Cu2GeS3 (Imm2) by DFT-PBEsol → average volume per atom 18.0 Å3/atom
BaAgGa3 (I4mm) by DFT-PBEsol → electron-phonon resistivity at 300 K 23.2 μΩ cm
Ga2Al3As5 (I-4m2) by PET-OMat-S+D3(BJ) (machine-learned potential) → average volume per atom 22.8 Å3/atom
TiCo2Pt (P4/mmm) by DFT (r2SCAN) (remark: doubtful) → heat of formation -0.51 eV per atom
LaNbO4 (I41/amd) by hybrid DFT (HSE06) → calculated E_g^dir 5.918 eV [experiment: LaNbO4 (monoclinic fergusonite, C2/c): band gap = 4.35 eV (powder, UV-vis diffuse reflectance)]
NaMoTl2F6 (Fm-3m), +2% biaxial strain in the (111) plane, other dimensions held by EV93 → maximum local spin moment 2.611 μB
AlB2P2As (I-4m2), -1% biaxial strain in the (001) plane by AM05 → calculated E_g^dir 0.602 eV
In4AlP4As (Imm2) by SevenNet-l3i5 (machine-learned potential) → lowest zone-center optical phonon frequency (negative if imaginary) 54.86 1/cm
Hf2GaC (R-3m), -0.75% uniaxial strain along [11-20] by r2SCAN+SOC → calculated band-gap energy 0.00 eV
B3PAsSb (Imm2) by DFT-PBEsol → CBM effective mass 0.33 m₀
MgZrCo4 (F-43m) by EAM (force field) → average volume per atom 14.1 Å3/atom
In2GaAlN4 (P-42m), -3% biaxial strain in the (001) plane by DFT-PBEsol → average volume per atom 12.7 Å3/atom
HfZr4TiSn2 (C2/m) by PET-OMat-S (machine-learned potential) → transverse elastic wave velocity in the polycrystal 1.911 km s⁻¹, Debye temperature Θ_D from the average sound velocity 230.0 K
CaYC4 (Cmmm) by DFT-PBEsol (remark: without LO-TO splitting) → highest-frequency Γ mode without LO–TO splitting 1770 1/cm
FePt2Ni (P4/mmm), -0.75% uniaxial strain along [001] by hybrid DFT (HSE06) → net spin moment 1.42 μB per atom
Cs2SnCd2Te4 (C2/m) by hybrid DFT (HSE06) → heat of formation -0.77 eV per atom
Na2BaS2 (P-3m1) by hybrid DFT (HSE06) → calculated band-gap energy 4.03 eV
Sr3CuAg2As3 (R32), -2% biaxial strain in the (10-10) plane by r2SCAN+rVV10 → average volume per atom 23.3 Å3/atom
Al3NPAs (P3m1), +2% uniaxial strain along [1-100] by CAM-B3LYP → average volume per atom 17.7 Å3/atom
BaSrCd2F8 (Cm) by DFT (r2SCAN) → heat of formation -3.29 eV per atom
Ta6CN5 (P-31m) by DFT (r2SCAN) → ρ 15.17 g/cc, avg. NN distance r_NN 2.204 Å, lattice parameter a 5.148 Å, c-axis lattice parameter 5.569 Å, mean distance between the tantalum site and the 6 closest atoms 2.210 Å
EuOH (R-3m) by DFT (r2SCAN) (remark: without LO-TO splitting) → highest-frequency Γ mode without LO–TO splitting 928 1/cm
ScInS2 (R3m), -3.6% biaxial strain in the (0001) plane by PET-OMAD-S (machine-learned potential) → strain energy per atom 18.27 meV/atom, avg. in-plane stress (+ = tension) -4.064 GPa
SrPdF6 (Fm-3m), +2% biaxial strain in the (001) plane by mBEEF → average volume per atom 20.7 Å3/atom
Zr3NbN2 (Amm2) by DFT (r2SCAN) → ρ 7.076 g/cc, avg. NN distance r_NN 2.210 Å, lattice parameter a 3.254 Å, unit cell dimension b 7.657 Å, c-axis lattice parameter 7.432 Å, mean distance between the niobium site and the 3 closest atoms 2.183 Å
SrMgZn4 (P6/mmm) by DFT-PBEsol → electron-phonon resistivity at 300 K 11.4 μΩ cm
Mg4InGaAs2N8 (Pm), on the lattice of Mg4InGaSb2N8 by DD-RSH-CAM → calculated E_g^dir 3.283 eV
ScTlGeBr6 (P312) by hybrid DFT (HSE06) → calculated E_g^dir 3.756 eV
MoAlSb (I4mm) by PET-OMAD-S (machine-learned potential) (remark: without LO-TO splitting) → highest-frequency Γ mode without LO–TO splitting 330 1/cm
Ca4AuCu (I422), -2% biaxial strain in the (001) plane by hybrid DFT (HSE06) → near-Fermi-level density of states (DOS, window half-width ≈ 0.2 eV) 0.568 states/eV per atom, strain energy per atom 4.916 meV/atom, avg. in-plane stress (+ = tension) -1.506 GPa
W3MoS4O4 (Pm), -1% uniaxial strain along [100] by optB88-vdW → average volume per atom 14.8 Å3/atom
SrHg2Al2 (I4/mmm) by PBEsol+D3(BJ) (remark: doubtful: it includes the strain energy of another functional's geometry) → heat of formation -0.37 eV per atom